Computed values

Compound & Symmetry & Case & Theory & Calculated bandgap [eV] & measured \\
\hline
ordered CdTe$_{0.25}$S$_{1.75}$ & R3 & - & r²SCAN+rVV10 & 1.31 & - \\
Be$_3$WN$_4$ & P6$_3$mc & - & G0W0 with spin-orbit coupling & 4.58 & - \\
Tl2CaCdF6 & P4/mmm & - & HSE06 & 4.07 & - \\
PbTiI$_6$ & P$\bar{3}$1c & - & DD-r²SCANH with spin-orbit coupling & 1.71 & - \\
ordered Cd$_{0.8}$Zn$_{0.2}$S & R3m & - & HSE06 & 2.23 & - \\
Be$_2$HfN$_2$ & R$\bar{3}$m & - & r2SCAN & 0.00 & - \\
BaCe$_2$Ir$_5$ & R$\bar{3}$m & treated as non-magnetic & r2SCAN & 0.00 & - \\
langasite-type Ca$_3$Al$_3$NbSi$_2$O$_{14}$ & - & - & HSE06 & 5.69 & - \\
MgPtMoO$_6$ & P$\bar{4}$2$_1$m & - & HSE06 & 2.04 & - \\
MgAl$_2$C$_2$ & P6$_3$mc & - & DD-r²SCANH & 2.39 & - \\
CaLa$_2$Te$_4$ & R$\bar{3}$m & - & G0W0 with spin-orbit coupling & 2.28 & - \\
Bi2Mg16Cd7Te23 & P1 & - & HSEsol & 1.43 & - \\
KBiSe2 & R-3m & - & DD-r²SCANH with spin-orbit coupling & 1.41 & band gap = 1.09 eV (powder, diffuse reflectance) \\
Ca$_{20}$Si$_8$O$_{33}$(CO$_3$)$_3$ & P1 & - & HSE06 & 5.12 & - \\
CoNi2Os2Pt4 & I4/mmm & - & r2SCAN & 0.00 & - \\
LiHgZn$_2$AlS$_5$ & P1 & - & HSE06 & 3.21 & - \\
BaYCuTe$_3$ & Cmcm & - & HSE06 & 1.22 & - \\
Na$_2$Nb$_2$MoO$_6$ & C222$_1$ & - & HSE06 & 1.97 & - \\
SbC$_2$N$_2$F$_5$ & Cmcm & - & r²SCAN+rVV10 & 5.14 & - \\
LiTlI$_4$ & I$\bar{4}$ & - & HSE06 & 2.07 & - \\
Rb$_2$LiSc$_5$Ta$_2$W$_6$O$_{32}$ & P2 & - & HSE06 & 4.78 & - \\
W$_2$MoCl$_6$ & Cmce & - & r²SCAN+rVV10 & 2.88 & - \\
Nb$_3$WIr$_2$Pt$_6$ & Pmm2 & - & PBEsol & 0.00 & - \\
ordered RuSe$_{0.25}$S$_{1.75}$ & Pm & - & HSE06 & 1.60 & - \\
Ca$_{11}$Si$_4$O$_{19}$ & Cm & - & HSE06 & 4.83 & - \\
CaSnN2 & Pna21, orthorhombic & - & r²SCAN+rVV10 & 1.77 & CaSnN2 (R-3m): band gap = 2.3 eV (UV-vis diffuse reflectance) \\
Cu$_7$Se$_4$ & Cmm2 & - & r2SCAN & 0.00 & - \\
Y7Cr8O24 & Cm & - & HSE06 & 1.05 & - \\
Cs3TlW2S8 & Pc & - & r²SCAN+rVV10 & 2.30 & - \\
Ni24Ru3OsZn4 & P4/mmm & - & r2SCAN & 0.00 & - \\
LaBi$_3$S$_6$ & P2$_1$/m & - & HSE06 & 2.01 & - \\
HfSiO$_4$ & I4$_1$/amd & - & GW (G₀W₀@r²SCAN) & 8.22 & HfSiO4 (amorphous): band gap = 6.0 eV \\